Simulation summary

AM05 run on CsCl-type AuZn finished: theoretical bandgap = 0.00 eV; vs measured: band gap = 0 eV (CsCl type, a metal, no gap)
GW (G₀W₀@PBE) run on zinc blende ZnSe [F-43m], (001) biaxial strain, ε = -1.5% finished: theoretical bandgap = 2.40 eV; vs measured: unstrained ZnSe (F-43m): band gap = 2.58 eV (298 K, direct)
BLYP run on CuBiSeO [P4/nmm], at a pressure of 7.5 GPa finished: theoretical bandgap = 0.50 eV; vs measured: CuBiSeO (P4/nmm) at ambient pressure: band gap = 0.82 eV (powder, infrared diffuse reflectance)
LDA run on MgCu3O4 [P4mm], on the lattice of MgSn3O4 finished: theoretical bandgap = 0.00 eV
HSE run on zinc oxide ZnO [P4/mmm] finished: theoretical bandgap = 1.24 eV; vs measured: ZnO (P63mc): band gap = 3.2 eV (300 K)
GGA-PBEsol run on lanthanum cerium hydride LaCeH6 [R-3m], (11-20) biaxial strain, ε = -1.2% finished: theoretical bandgap = 0.00 eV
HSE06@PBE run on gallium bismuth oxide GaBiO3 [R-3c] finished: theoretical bandgap = 3.59 eV
HSE run on cesium silver oxide CsAgO [Cmcm] finished: theoretical bandgap = 2.45 eV
r²SCAN run on hafnium tantalum carbide HfTa2C3 [P-3m1], (0001) biaxial strain, ε = -1.2% finished: theoretical bandgap = 0.00 eV
LDA (VWN) run on ordered Sn0.125Ge0.125Si0.75 [R3m] finished: theoretical bandgap = 0.21 eV
LDA run on hafnium zirconium selenide Hf2ZrSe6 [P-31m], at a pressure of 6 GPa finished: theoretical bandgap = 0.00 eV
GGA-PBE run on ordered In0.5Ga1.5O3 [R3], uniaxial strain ε = +1.5% along [0001] finished: theoretical bandgap = 2.09 eV; vs measured: In0.5Ga1.5O3 (alloy): band gap = 4.55 eV (film)